Computed values

PET-OMat-S (machine-learned potential) predicts that gamma-Ni$_3$Mo has an average volume per atom of 11.8 Å³/atom. In experiments on it, the volume is 11.90 Å³/atom (diffraction).
PBEsol predicts that a (110)-oriented surface of PdPtFe$_2$ (space group Pmmm) (film 8.7 angstroms in thickness) has a total magnetic moment per atom of 1.69 μB per atom.
PBE predicts that the (010) surface of Y2HfGeO7 (space group Cm) (9.3 Å film) has an electron affinity (EA) of 2.02 eV.
PBEsol gives a film with its surfaces parallel to the (110) planes of indium metal (In) (thickness of about 13 Å, with substitution of the outermost In by Ta) a vacuum work function of 4.83 eV.